Simulation summary

crystal & symmetry & case & experimental value & method & calculated band gap [eV] \\
\hline
Hf4O13Ta2 & #46 & start: r²SCAN & - & GW (G0W0 from r²SCAN) & 4.6 \\
Ga2V3O8 & C2/m & - & - & r²SCAN+U & 0.6 \\
LuFe2Co2 & I4/mmm & - & - & GGA-PBE & 0.0 \\
Cl2Co & #225 & - & Cl2Co (R-3m): optical gap 3.35 eV (single crystal, charge-transfer absorption edge) & HSE & 3.5 \\
Cl6KrTaTl & #216 & - & - & HSE & 3.9 \\
CNb6Ta & #8 & - & - & r²SCAN+rVV10 & 0.0 \\
BaF4Pb & #141 & - & - & r²SCAN & 5.2 \\
BaBeO6Si2 & #1 & - & - & G0W0 with spin-orbit coupling & 8.7 \\
Lu2O2S & #194 & - & Lu2O2S (P-3m1): band gap 4.48 eV (powder, diffuse reflectance) & GW (G0W0 from r²SCAN) & 4.6 \\
BiCs2F6Rb & #225 & - & - & HSE & 6.1 \\
Hg3Tc2O8 & P-1 & - & - & HSE & 2.1 \\
K5NaP2 & Pmmn & - & - & r²SCAN+rVV10 & 0.6 \\
ClFO3Si2 & #7 & - & - & HSE & 7.4 \\
K3MgO6SbSr & #5 & - & - & HSE & 4.4 \\
Cs2O2 & #64 & - & - & HSE & 3.3 \\
K2O2Zn & #72 & - & - & HSE & 3.6 \\